DD-RSH-CAM with spin-orbit coupling predicts that ilmenite NaBiO3 [R-3] (on the r2SCAN structure) has a calculated energy gap of 3.87 eV. As measured, it has a band gap of 2.53 eV.
PBE0 gives langbeinite Tl2Cd2S3O12 a formation energy per atom of -1.41 eV atom⁻¹.
r²SCAN gives rock salt CeN a net spin moment of 0.34 μ_B/atom.
BLYP predicts that AlAgTe2 [I-42d, tetragonal] has an a of 6.555 angstrom and a c lattice constant of 12.446 angstrom. As measured, it has a = 6.309, c = 11.85 Å (chalcopyrite, 298 K).
r²SCAN+rVV10 predicts that Tl3AsS4 fangite has a cohesive energy E_coh of 3.18 eV atom⁻¹.
vdW-DF3-opt2 predicts that Sn2ZnK2Se6 [P4/ncc, tetragonal] has a formation energy per atom of -0.71 eV atom⁻¹.
BEEF-vdW predicts that CeIn3 [Pm-3m] (remark: in its own antiferromagnetic order) has a net spin moment of 0.00 μ_B/atom.
vdW-DF3-opt2 predicts that cubic Laves phase Ni2Sc has a formation energy per atom of -0.56 eV atom⁻¹. In experiments on it, the formation enthalpy is -129 kJ/mol (give or take 0.024, by direct synthesis calorimetry).
B3LYP predicts that FePS3 [C2/m, monoclinic] (remark: it relaxed far from the starting structure) has a calculated smallest direct gap of 2.87 eV.
PBE predicts that Ba2ZrS4 [I4/mmm] has a calculated smallest direct gap of 0.77 eV.
revPBE predicts that AlB2-type HfB2 [P6/mmm, hexagonal] has an isotropic shear modulus of 234 GPa, an effective isotropic Young modulus Y of 531 GPa, an isotropic Poisson ratio ν of 0.134, a stiffness matrix element C11 of 580 GPa, a stiffness matrix element C12 of 64.4 GPa and a stiffness matrix element C13 of 117 GPa. Measurements on it find a shear modulus of 228 GPa, a Young's modulus of 500 GPa (298 K) and a Poisson's ratio of 0.12 (polycrystal).
vdW-DF3-opt2 gives L10 HgPt a vL of 3.35 km/s, a S-wave velocity VS of 1.39 km/s and a Debye temperature (ΘD) of 179 K. Experiment gives HgPt (tetragonally distorted cubic, P4/mmm) a Debye temperature of 206 K (from recoil-free fraction, two-phase HgPt + Hg2Pt sample, 199Hg Mössbauer spectroscopy).
PBEsol predicts that BaH2 [Pnma, orthorhombic] has a cell volume per atom of 17.6 Å^3/atom. As measured, it has a volume of 18.54 Å³/atom (diffraction).
PBE+D3 gives hexagonal GaN (remark: the highest of several in any direction) a Γ-point LO phonon wavenumber of 714 cm⁻¹. Measurements on it find a zone-centre LO phonon of 741 cm⁻¹ (E1, Raman).
SCAN gives Cr2N [P-31m, trigonal] (remark: in its own antiferromagnetic order) a net spin moment of 0.00 μ_B/atom.
PBE+U predicts that Ag2MoI4O14 [C2/c] has an a of 12.719 angstrom, a b lattice parameter of 5.895 angstrom, a c lattice constant of 17.815 angstrom and a crystallographic angle β of 98.28 °.
HSE06 predicts that α-CaSiN2 has a calculated energy gap of 4.76 eV. In the lab, it shows an optical gap of 4.16 eV (orthorhombic, approximate value, diffuse reflection spectrum).
r²SCAN0 predicts that monoclinic Ga2S3 [Cc] (remark: without LO-TO splitting) has a highest-frequency Γ mode without LO–TO splitting of 421 cm⁻¹. Experiment gives it a highest zone-centre phonon of 407 cm⁻¹ (powder, Raman scattering).
revTPSS predicts that spinel-type K2HgC4N4 has a bulk elastic modulus of 14 GPa.
r²SCANh predicts that ZnCu2SiS4 [Pmn2_1, orthorhombic] has an a of 7.315 angstrom, a b lattice parameter of 6.424 angstrom and a c lattice constant of 6.119 angstrom. Experimentally, it has a = 7.437, b = 6.4, c = 6.139 Å (296 K, diffraction, on the paper's own axes).
revPBE predicts that SrIn2As2 [P63/mmc] has a bulk elastic modulus of 39 GPa.
optB88-vdW predicts that CsCl-type GaRu has a net spin moment of 0.00 μ_B/atom.
r²SCAN0 predicts that xenotime-type LuPO4 has a bulk elastic modulus of 168 GPa. Experiment gives it a bulk modulus of 184 GPa (powder, high-pressure X-ray diffraction).
r²SCAN+rVV10 predicts that alpha-La2S3 has a cohesive energy E_coh of 6.08 eV atom⁻¹. As measured, La2S3 (phase not stated) has a cohesive energy of 6.04 eV per atom (heats of formation).